DFT results

formula  space group  system  measured  method  remark  result
Ge2SiP3  C2/m  -  -  Boltzmann equation in r2SCAN+D4  -  r2SCAN BTE coherent share of κ_lat at 300 K 0.00 %; mean κ_lat at T = 300 K obtained by solving the phonon Boltzmann equation with r2SCAN force constants 29.34 W/(m K); mean relative phonon linewidth at 300 K (dispersion-corrected r2SCAN) 0.3 %; 300 K lattice thermal conductivity (LTC) in the lowest-κ direction from r2SCAN Boltzmann transport calculations 2.46 W/(m K); maximum-to-minimum directional phonon thermal conductivity ratio at 300 K from vdW-corrected r²SCAN 25.2
Ti4La3LiO12  Cm  -  -  r2SCAN+rVV10  -  volume per atom 12 Å³ per atom
La3RbTe4  P6_3/mmc  -  -  Meep, on r2SCAN+rVV10  -  wire-grid polarizer extinction ratio at 365 nm 11.7 dB; pass-axis transmittance of the wire grid at 365 nm 77 %
2H-AlN  -  -  volume 10.43 Å³/atom (diffraction)  r2SCANh  -  volume per atom 10 Å³ per atom
B1 ZrC  -  -  resistivity 43 μΩ cm (cubic, approximate)  r²SCAN  -  ρ(300 K) 18 micro-ohm cm
Ni3Mo2O11Te  C2/m  -  -  r²SCAN  without LO-TO splitting  maximum zone-center phonon frequency (no LO-TO splitting) 944 cm-1
CuInAl4S8  F-43m  temperature: 300  -  HSE  -  BTE-calculated κ_latt in the direction of easiest heat flow at 300 K (DFT-HSE06) 6.73 W/(m K); HSE06-BTE average κ_lat at 300 K with no isotope scattering 6.75 W/(m K); 4-phonon scattering normalised by total scattering for heat-transporting modes at 300 K (phonon Boltzmann equation, HSE06 hybrid DFT) 5.3 %; phonon MFP at 50% of cumulative κ_L at 300 K from the HSE06 Boltzmann transport equation 98.8 nm; κ_ph(300 K) along a from HSE06 Boltzmann transport calculations 6.73 W/(m K); HSE06-BTE κ_l ∥ b at 300 K 6.73 W/(m K)
Cu4TiTe4  I-42m  -  -  r2SCAN, at 300 K with vibrations  -  vibrationally corrected r²SCAN volume at 300 K 24.11 Å³ per atom
Tl3GeTe3  P-1  -  -  G0W0 with the Wannier-Mott model (from r2SCAN)  -  G0W0-BSE energy of the first direct exciton 1.44 eV
CrFe3Zn2O8  R-3m  -  -  Meep, on r2SCAN+U with the gap of HSE06  -  wire-grid polarizer extinction ratio at 365 nm 2.3 dB; pass-axis transmittance of the wire grid at 365 nm 91 %
Bi2Ca2Sr2O  I4/mmm  -  -  r²SCAN  -  ion-clamped dielectric constant (r²SCAN) 8.29
Zr6C2N  C2/m  (10-1)-oriented surface  -  r²SCAN  -  surface energy 1.7 J m-2
Mn2ThGe2  I4/mmm  -  -  r²SCAN  -  bulk modulus K 98 GPa
Ru4Mn2BaO11  C2/c  -  -  r²SCAN  -  maximum on-site magnetic moment 3.52 Bohr magnetons; magnetization 0.11 T; energy of the lowest non-ferromagnetic order relative to the ferromagnetic state -108 meV per magnetic atom
InGeSe3  P-31m  temperature: 600, bands: hse06, doping: 19  -  Boltzmann transport with scattering in proportion to the density of states (r2SCAN's bands fitted to HSE06's, with spin-orbit coupling)  -  thermoelectric power for 10¹⁹ electrons/cm³ at 600 K in the DOS scattering model -109 μV/K; thermopower at 600 K for 10¹⁹ cm⁻³ hole doping with a scattering rate proportional to the density of states 444 μV/K
Zn2SiSe4  I-4  temperature: 300  -  derived from AMSET without the carriers' screening of phonons (r2SCAN's bands fitted to HSE06's, with spin-orbit coupling), and from the phonons' Boltzmann equation (r2SCAN+rVV10)  -  peak p-type ZT at 600 K with the lattice thermal conductivity scaled from 300 K 0.196
AsTeSe4  C2/m  (100) surface  -  r2SCAN+rVV10  -  electron work function 5.5 eV
WZnN2  P6_3/mmc  -  -  r²SCAN  -  r2SCAN-BTE phonon thermal conductivity at 300 K, maximised over all directions 22.28 W/(m K)
chalcopyrite SnCdP2  -  -  -  r2SCAN+rVV10  -  bulk modulus K 68 GPa
Ga2Se3  P-3m1  -  -  HSE06+D3  -  mass density 5.93 g cm⁻³; energy relative to competing phases 149 meV/atom
PdTeBrCl  P-1  -  -  r2SCAN+rVV10  -  r2SCAN-BTE phonon thermal conductivity at 300 K, maximised over all directions 3.40 W/(m K)
BaSbSe2F  P-1  -  -  Boltzmann equation in r2SCAN+rVV10  -  r2SCAN BTE coherent share of κ_lat at 300 K 12.73 %; average relative linewidth ⟨Γ/ω⟩ at 300 K from the r2SCAN phonon Boltzmann equation 2.18 %; mean κ_lat at T = 300 K obtained by solving the phonon Boltzmann equation with r2SCAN force constants 1.11 W/(m K)
AlHf4P  I422  -  -  r²SCAN  -  calculated VBM–CBM gap 0.0 eV
orthorhombic IrSrO3  -  (121)-oriented surface  -  r²SCAN  -  surface energy 1.3 J m-2
HfTe4  P4/mcc  -  -  Boltzmann equation in the hybrid HSE06  -  relative coherence contribution to the lattice thermal conductivity at 300 K (BTE, HSE06) 1.95 %; mean ratio of phonon linewidth to phonon frequency at 300 K from the Boltzmann equation with HSE06 force constants 1.14 %
Zr2Ge  I4/mcm  -  -  r²SCAN  -  electrical resistivity due to phonon scattering at 300 K in the direction of highest conductivity, calculated with r²SCAN 12.26 micro-ohm cm
antiperovskite SnCa3O  Pm-3m  -  -  HSE  -  calculated smallest direct gap 0.37 eV; calculated band gap with SOC 0.23 eV
Zn2SrBa2P4  C2/m  -  -  HSE  -  calculated VBM–CBM gap 0.5 eV
CsPrHgTe3  Cmcm  -  -  r²SCAN  -  electron-phonon coupling strength calculated with r2SCAN at a hole concentration of 0.1 per atom 0.22; r2SCAN logarithmically averaged phonon energy ħω_log at a doping of 0.1 holes per atom 5.6 meV; T_c (anisotropic, r2SCAN, 0.1 holes/atom) 0.0 K; r2SCAN superconducting transition temperature at a doping of 0.1 holes per atom 0.0 K
SnIn5Sb3Te  P1  -  -  HSE  -  calculated VBM–CBM gap 0.3 eV
α′-InAg3  -  -  -  r²SCAN  -  mass density 9.91 g cm⁻³; energy relative to competing phases 12 meV/atom; cohesive energy per atom 2.79 eV per atom; total DOS at the Fermi energy 0.29 per eV per atom
GaSc4S3  R-3m  -  -  r²SCAN  -  shear modulus G 52 GPa; E-modulus 132 GPa